{"compound": "Zr2TaNb2N5", "space_group": "Imm2, #44", "system": "+2% uniaxial strain along [100]", "method": "SevenNet-l3i5 (machine-learned potential)", "volume per atom [Å³/atom]": 11.5}
{"compound": "Al3B5C", "space_group": "Amm2, #38", "method": "PBE", "volume per atom [Å³/atom]": 8.7}
{"compound": "AlTaO4", "space_group": "Cmc21", "measured": "AlTaO4 (C2/m): volume 11.73 Å³/atom (diffraction)", "method": "PET-OMat-S (machine-learned potential)", "volume per atom [Å³/atom]": 12.2}
{"compound": "Ba2ZrTiO6", "space_group": "P4/mmm", "system": "-0.8% biaxial strain in the (100) plane", "method": "PBEsol", "volume per atom [Å³/atom]": 13.5}
{"compound": "YScAlN3", "space_group": "C2/m, #12", "system": "at 3 GPa", "method": "PBE", "volume per atom [Å³/atom]": 11.6}
{"compound": "La4Ti3O12", "space_group": "R-3, #148", "system": "-0.75% biaxial strain in the (0001) plane", "measured": "unstrained La4Ti3O12 (R-3): volume 12.33 Å³/atom (diffraction)", "method": "CHGNet 0.3.0+D3(BJ) (machine-learned potential)", "volume per atom [Å³/atom]": 12.1}
{"compound": "ordered MgZr0.5Ti0.5S3", "space_group": "R3, #146", "method": "PET-OMAD-S (machine-learned potential)", "volume per atom [Å³/atom]": 19.7}
{"compound": "ordered Ge0.5Sn2.5N4", "space_group": "Pm, #6", "method": "PBE", "volume per atom [Å³/atom]": 16.2}
{"compound": "ordered CdSe0.25Te0.75", "space_group": "C2/m, #12", "method": "PET-OMAD-S (machine-learned potential)", "volume per atom [Å³/atom]": 25.9}
{"compound": "SnZnSe2", "space_group": "P-6m2, #187", "method": "rev-vdW-DF2", "volume per atom [Å³/atom]": 30.6}
{"compound": "Nb3WO8", "space_group": "P2/m, #10", "system": "+2% biaxial strain in the (001) plane", "method": "r2SCAN", "volume per atom [Å³/atom]": 11.8}
{"compound": "ordered Si0.5Ge0.125Sn0.375", "space_group": "Cm, #8", "system": "-1% uniaxial strain along [100]", "method": "PBEsol", "volume per atom [Å³/atom]": 25.2}
{"compound": "alpha-ditantalum carbide", "system": "-0.5% biaxial strain in the (0001) plane", "measured": "unstrained Ta2C (P-3m1): volume 13.77 Å³/atom (293 K, diffraction)", "method": "revPBE", "volume per atom [Å³/atom]": 14.0}
{"compound": "niobia", "space_group": "I4/mmm, #139", "measured": "Nb2O5 (C2/c): volume 11.91 Å³/atom (diffraction)", "method": "LDA", "volume per atom [Å³/atom]": 18.6}
{"compound": "Mn3Nb2O8", "space_group": "C2/c, #15", "method": "PBE+U", "volume per atom [Å³/atom]": 13.6}
{"compound": "MgFeO2", "space_group": "Pmmm, #47", "method": "PBE", "volume per atom [Å³/atom]": 9.8}
{"compound": "MoSiC2", "space_group": "P3m1", "system": "+2.4% biaxial strain in the (0001) plane", "method": "PET-OMat-S (machine-learned potential)", "volume per atom [Å³/atom]": 12.0}
{"compound": "ordered Ta1.5Nb0.5VN3", "space_group": "P321, #150", "system": "-0.8% biaxial strain in the (0001) plane", "method": "PET-OMat-S (machine-learned potential)", "volume per atom [Å³/atom]": 10.7}
{"compound": "ordered Ta0.25Nb0.75P", "space_group": "C2, #5", "method": "PET-OMat-S+D3(BJ) (machine-learned potential)", "volume per atom [Å³/atom]": 15.6}
{"compound": "BaSrZrHfO6", "space_group": "Pmmm", "method": "r2SCAN", "volume per atom [Å³/atom]": 14.4}
{"compound": "Sr2PbTi3O9", "space_group": "P4/mmm, #123", "system": "+1% biaxial strain in the (001) plane", "method": "r2SCAN", "volume per atom [Å³/atom]": 12.2}
{"compound": "WMo2S6", "space_group": "P3m1, #156", "system": "-1% uniaxial strain along [11-20]", "method": "PET-OMAD-S+D3(BJ) (machine-learned potential)", "volume per atom [Å³/atom]": 16.2}
{"compound": "C15 TaV2", "space_group": "Fd-3m, #227", "measured": "volume 15.29 Å³/atom (diffraction)", "method": "PBE", "volume per atom [Å³/atom]": 15.1}
{"compound": "Li2CuClBr2", "space_group": "P3m1", "method": "PBE+D3(BJ)", "volume per atom [Å³/atom]": 18.2}
{"compound": "VTiSi2", "space_group": "Cmmm, #65", "method": "LAK", "volume per atom [Å³/atom]": 13.8}
{"compound": "V6FeNi", "space_group": "Pm-3", "method": "PBE", "volume per atom [Å³/atom]": 12.6}
{"compound": "SrHfCO", "space_group": "R3m", "system": "-1.6% biaxial strain in the (0001) plane", "method": "PBEsol", "volume per atom [Å³/atom]": 14.4}
{"compound": "CSi5N8", "space_group": "I-4, #82", "system": "-1.5% uniaxial strain along [001]", "method": "PET-OMat-S (machine-learned potential)", "volume per atom [Å³/atom]": 9.0}
{"compound": "ordered Ga4Sn0.5Ge0.5O8", "space_group": "P-1, #2", "system": "-2% biaxial strain in the (010) plane", "method": "GFN1-xTB (tight binding)", "volume per atom [Å³/atom]": 11.4}
{"compound": "NaZnBO3", "space_group": "C2/c, #15", "method": "PBEsol", "volume per atom [Å³/atom]": 10.1}
{"compound": "Hf3TaSe7Te", "space_group": "P3m1, #156", "system": "+3% uniaxial strain along [0001]", "method": "rVV10", "volume per atom [Å³/atom]": 26.2}
{"compound": "Ag2NiGeO4", "space_group": "Pmm2, #25", "system": "+2% biaxial strain in the (001) plane", "method": "PET-OMat-S (machine-learned potential)", "remark": "doubtful: it relaxed to a cell whose proportions differ from the given one's by over 8%", "volume per atom [Å³/atom]": 12.1}